| formula | space group | case | method | result | experiment |
|---|---|---|---|---|---|
| Sc2CoGaGe | C2/m, #12 | uniaxial [100] strain of -1.5% | r2SCAN | lattice constant a 9.661 Å; lattice constant b 4.014 Å; lattice constant c 9.706 Å; density 5.706 g/cm³; mean distance to the nearest neighbour 2.522 Å; shortest distance from Co to its first shell of neighbours 2.346 Å | - |
| Nb3S2Te4 | P3m1, #156 | under 4.5 GPa | r2SCAN+D3(BJ) | lattice constant a 3.465 Å; lattice constant c 19.55 Å; density 6.973 g/cm³; mean distance to the nearest neighbour 2.663 Å; mean distance from the Nb site to its 6 nearest neighbours 2.665 Å | - |
| rubidium orthosilicate | P-1, #2 | uniaxial [100] strain of -3% | r2SCAN | lattice constant a 6.532 Å; lattice constant b 6.763 Å; lattice constant c 9.419 Å; density 4.038 g/cm³; mean distance to the nearest neighbour 2.142 Å; shortest distance from Rb to its first shell of neighbours 2.670 Å | - |
| C6H6N2O2 | Pna21, #33 | under 2 GPa | HSE06+D3 | lattice constant a 13.49 Å; lattice constant b 11.35 Å; lattice constant c 3.484 Å; density 1.720 g/cm³; mean distance to the nearest neighbour 1.135 Å; shortest distance from N to its first shell of neighbours 1.016 Å | C6H6N2O2 (Pna21): a = 13.467, b = 11.722, c = 3.737 Å (100 K, diffraction, on the paper's own axes) |
| CuSb | P21/m, #11 | under 4 GPa | r2SCAN | lattice constant a 3.797 Å; lattice constant b 3.894 Å; lattice constant c 5.207 Å; density 8.573 g/cm³; mean distance to the nearest neighbour 2.604 Å; shortest distance from Sb to its first shell of neighbours 2.692 Å | - |
| CN6O | Pnma | at 1 GPa | r2SCAN+D3(BJ) | lattice constant a 5.277 Å; lattice constant b 5.391 Å; lattice constant c 13.55 Å; density 1.931 g/cm³; mean distance to the nearest neighbour 1.180 Å; shortest distance from O to its first shell of neighbours 1.217 Å | CN6O (Pnma): a = 5.431, b = 5.797, c = 13.8 Å (150 K, diffraction, on the paper's own axes) |
| C10H8Br2Cl2N2Pd | P-1, #2 | under 2 GPa | r2SCAN+D3(BJ) | lattice constant a 4.723 Å; lattice constant b 7.269 Å; lattice constant c 8.963 Å; density 2.751 g/cm³; mean distance to the nearest neighbour 1.324 Å; shortest distance from H to its first shell of neighbours 1.076 Å | C10H8Br2Cl2N2Pd (P-1): a = 5.465, b = 6.96, c = 9.592 Å (150 K, X-ray diffraction, on the paper's own axes) |
| Ti3VAl2N2 | P-3m1, #164 | - | r2SCAN | lattice constant a 2.953 Å; lattice constant c 26.92 Å; density 4.518 g/cm³; mean distance to the nearest neighbour 2.235 Å | - |
| MgV2ZrO6 | R3, #146 | ferromagnetically ordered | r2SCAN | lattice constant a 5.173 Å; lattice constant c 13.92 Å; density 4.840 g/cm³; mean distance to the nearest neighbour 1.998 Å | - |
| Zr2WTi2C5 | R-3m, #166 | - | r2SCAN | lattice constant a 3.172 Å; lattice constant c 77.75 Å; density 7.678 g/cm³; mean distance to the nearest neighbour 2.219 Å | - |
| Hf3NbO8 | P-4m2, #115 | - | r2SCAN | lattice constant a 3.558 Å; lattice constant c 10.28 Å; density 9.655 g/cm³; mean distance to the nearest neighbour 2.046 Å; shortest distance from Hf to its first shell of neighbours 2.050 Å; longest distance from Hf to its first shell of neighbours 2.050 Å | - |
| Sc3AsSeS | Imm2, #44 | -0.5% equibiaxial strain in (001) | r2SCAN | lattice constant a 3.787 Å; lattice constant b 5.354 Å; lattice constant c 11.49 Å; density 4.575 g/cm³; mean distance to the nearest neighbour 2.640 Å; shortest distance from Sc to its first shell of neighbours 2.609 Å | - |
| Ta4Rh | I4/m, #87 | -1.5% equibiaxial strain in (001) | r2SCAN | lattice constant a 7.075 Å; lattice constant c 3.378 Å; density 16.24 g/cm³; mean distance to the nearest neighbour 2.794 Å; shortest distance from Ta to its first shell of neighbours 2.794 Å; longest distance from Ta to its first shell of neighbours 2.812 Å | - |
| CoPtNi3Al3 | Amm2, #38 | +0.5% equibiaxial strain in (010) | r2SCAN | lattice constant a 2.798 Å; lattice constant b 8.200 Å; lattice constant c 8.399 Å; density 8.805 g/cm³; mean distance to the nearest neighbour 2.461 Å; shortest distance from Al to its first shell of neighbours 2.418 Å | - |
| CoNiAg14 | Cmmm, #65 | - | PBEsol | lattice constant a 5.679 Å; lattice constant b 15.76 Å; lattice constant c 5.684 Å; density 10.62 g/cm³; mean distance to the nearest neighbour 2.779 Å | - |
| Ir4Ni2Pd3 | Immm, #71 | - | r2SCAN | lattice constant a 3.764 Å; lattice constant b 8.002 Å; lattice constant c 8.166 Å; density 16.28 g/cm³; mean distance to the nearest neighbour 2.616 Å | - |
| UNi2B2C | I4/mmm | +1.5% uniaxial strain along [110] | PBEsol | lattice constant a 3.470 Å; lattice constant c 10.40 Å; density 10.32 g/cm³; mean distance to the nearest neighbour 1.842 Å; shortest distance from Ni to its first shell of neighbours 2.050 Å; longest distance from Ni to its first shell of neighbours 2.050 Å | - |
| CaSc2O4 | Pnma | - | r2SCAN | lattice constant a 9.465 Å; lattice constant b 3.147 Å; lattice constant c 11.13 Å; density 3.886 g/cm³; mean distance to the nearest neighbour 2.144 Å; shortest distance from O to its first shell of neighbours 2.063 Å | a = 9.65, b = 3.16, c = 11.2 Å (diffraction, on the paper's own axes), density = 3.89 g/cm³ |
| Ba2BiTaO6 | R-3, #148 | - | PBEsol | lattice constant a 6.075 Å; lattice constant c 14.59 Å; density 8.125 g/cm³; mean distance to the nearest neighbour 2.165 Å; shortest distance from Ta to its first shell of neighbours 1.995 Å; longest distance from Ta to its first shell of neighbours 1.995 Å | - |
| Zn4SnGeO8 | C2/m, #12 | - | HSE06 | lattice constant a 10.51 Å; lattice constant b 5.953 Å; lattice constant c 6.073 Å; density 6.200 g/cm³; mean distance to the nearest neighbour 1.955 Å; β of the conventional cell 125.0 ° | - |
| MgGeAs2 | I-42d | at 0.5 GPa | PBEsol | lattice constant a 5.959 Å; lattice constant c 11.01 Å; density 4.193 g/cm³; mean distance to the nearest neighbour 2.476 Å | - |
| La2Pd3Au4 | Fmmm, #69 | -1% equibiaxial strain in (100) | r2SCAN | lattice constant a 5.534 Å; lattice constant b 9.309 Å; lattice constant c 13.84 Å; density 12.90 g/cm³; mean distance to the nearest neighbour 2.827 Å; shortest distance from La to its first shell of neighbours 3.129 Å | - |
| CaSb2RuO6 | R3 | -4.5% uniaxial strain along [0001] | PBEsol | lattice constant a 5.797 Å; lattice constant c 13.92 Å; density 5.911 g/cm³; mean distance to the nearest neighbour 2.049 Å; shortest distance from Ca to its first shell of neighbours 2.194 Å; longest distance from Ca to its first shell of neighbours 2.386 Å | - |
| Zr2NbW8 | C2/m, #12 | under 6 GPa | r2SCAN | lattice constant a 16.43 Å; lattice constant b 3.191 Å; lattice constant c 7.217 Å; density 15.90 g/cm³; mean distance to the nearest neighbour 2.729 Å; mean distance from the Zr site to its 14 nearest neighbours 3.004 Å | - |